Calculated properties

crystal & space group & system & lab value & theory & remark & result \\
\hline
F5 In1 Sr1 & P-1 & - & - & PET-MAD-S 1.6 (machine-learned potential) & - & bulk elastic modulus 51 GPa \\
Ir1 Ta1 & Cmmm & cell parameters taken from VIr & - & HSE06 hybrid DFT & - & electronic density of states near the Fermi level (within about 0.2 eV) 0.415 states/eV per atom; mean magnitude of the group velocity on the Fermi surface 4.550 10⁵ m/s \\
Cd1 Cu2 Se3 Si1 Te1 & Cm & - & - & r2SCAN meta-GGA & - & formation energy -0.40 eV/atom \\
In1 Ru1 Zr2 & P4/mmm & cell parameters taken from Zr₂FeIn & - & DFT (PBEsol) & - & min. optical phonon freq. at Γ (imag. as negative) 95.71 cm^-1 \\
Al2 Hf1 N4 Zn1 & I-42m & - & - & r2SCAN meta-GGA & - & static k value 9.7 \\
MnRh2Al3 & P4/mmm & +1.5% biaxial strain in the (001) plane & - & DFT-LDA & - & electronic density of states near the Fermi level (within about 0.2 eV) 0.463 states/eV per atom; spin polarisation in the vicinity of the Fermi level -64.85 %; max. atomic spin moment ms 1.446 μ_B; strain energy 5.983 meV per atom; average in-plane stress (tensile positive) 5.214 GPa \\
Al1 Ca1 La1 Pt1 & R3m & - & - & r2SCAN meta-GGA & - & mass per unit volume 5.338 g/cc; mean nearest-neighbour (NN) spacing 2.818 Å; unit cell dimension a 4.350 Å; c 22.84 Å; mean bond length between the La site and its 6 nearest neighbours 3.148 Å \\
MgCd4SeTe4 & R3m & - & - & DFT (PBEsol) & - & min. optical phonon freq. at Γ (imag. as negative) 20.54 cm^-1 \\
C1 Mg2 Sc6 & Fm-3m & - & - & mBEEF & - & calculated VBM–CBM gap 0.00 eV \\
Ag1 Al4 Au4 Sr2 Zn1 & C2/m & pressure: 0.5 GPa & - & r2SCAN meta-GGA & without LO-TO splitting & maximum zone-center phonon frequency (no LO-TO splitting) 303 cm^-1 \\
Al1 As1 Ga1 N1 & P222₁ & - & - & r2SCAN meta-GGA & doubtful & electron-phonon coupling constant λ 0.168; 300 K electron mean free path 16.27 nm \\
BaMg2AgAl & I4mm & - & - & HSE06 hybrid DFT & - & electronic density of states near the Fermi level (within about 0.2 eV) 0.493 states/eV per atom \\
GaAl3Sb3As & Pmm2 & +1.5% biaxial strain in the (100) plane & - & HSE06 hybrid DFT & - & calculated VBM–CBM gap 1.11 eV \\
In1 Sn1 & P4/mmm & +2% axial strain along [100] at fixed cross-section & - & r2SCAN meta-GGA & doubtful & strain energy 3.018 meV per atom \\
Pb2 S3 Se1 Sn2 & Cm & - & - & SevenNet-l3i5 (machine-learned potential) & - & formation energy -0.48 eV/atom \\
C1 N1 Ta2 & Cmc2₁ & - & - & OFR2 & - & volume 11.1 Å³ per atom \\
Ba3HfZrTiO9 & P3m1 & - & - & MGGAC & doubtful & harmonic average of the effective mass of holes over crystal directions 1.264 m_0 \\
ScAlN2 & R3m & at 4 GPa & - & DFT-LDA & - & calculated direct gap Eg,dir 3.151 eV \\
Hf2GaSb3 & P-4m2 & - & - & HISS & - & min. optical phonon freq. at Γ (imag. as negative) 80.01 cm^-1 \\
Al4 Fe1 Ti3 & P4/mmm & - & - & r2SCAN meta-GGA & - & formation energy -0.37 eV/atom \\
Sb1 Ta1 Ti2 & P4/mmm & cell parameters taken from Ti₂TaBi & - & HSE06 hybrid DFT & - & electronic density of states near the Fermi level (within about 0.2 eV) 0.565 states/eV per atom \\
Ge1 Si4 Sn3 & Pmm2 & -0.8% equibiaxial strain in (010) & - & DFT (PBEsol) & - & calculated VBM–CBM gap 0.00 eV \\
CaZnSi & I41md & - & - & N12 & - & formation energy -0.30 eV/atom \\
Mo1 N1 Ti1 & P4/nmm & - & - & HSE06 hybrid DFT & - & volume 11.6 Å³ per atom \\
Ca1 F6 Pd1 & R-3 & - & volume 14.18 Å³/atom (diffraction) & PET-OMAD-S (machine-learned potential) & - & volume 14.8 Å³ per atom \\
Pb2Ge7Si3 & P3m1 & - & - & r²SCAN+rVV10 & - & electronic density of states near the Fermi level (within about 0.4 eV) 0.154 states/eV per atom \\
Al2 Mn3 Ti6 Tl1 & Cmmm & - & - & r2SCAN meta-GGA & without LO-TO splitting & maximum zone-center phonon frequency (no LO-TO splitting) 347 cm^-1 \\
Al1 Ga1 Mg1 S3 Te1 & P1 & - & - & DFT (PBEsol) & - & effective mass of electrons 0.28 m_0 \\
VRh2Ir & P4/mmm & - & - & DFT (PBEsol) & - & elastic stiffness c13 208.9 GPa; elastic stiffness c33 516.3 GPa; elastic stiffness c44 242.3 GPa; free-carrier plasma energy averaged over all directions 5.549 eV; ωp (basal plane) 5.458 eV; intraband plasma energy for polarisation parallel to the c axis 5.729 eV \\
F1 H7 Mg1 Sr1 Zn2 & Amm2 & - & - & PET-MAD-S 1.6+D3(BJ) (machine-learned potential) & - & formation energy -0.49 eV/atom \\
N5 Ta4 V1 & P-6m2 & - & - & DFT (PBEsol) & - & volume 10.2 Å³ per atom \\
aluminum orthoniobate & F-43m & - & - & AM05 & - & mean high-frequency relative permittivity 2.319; isotropically averaged refractive index n(λ → ∞) 1.523; birefringence Δn (ne − no) 0.000 \\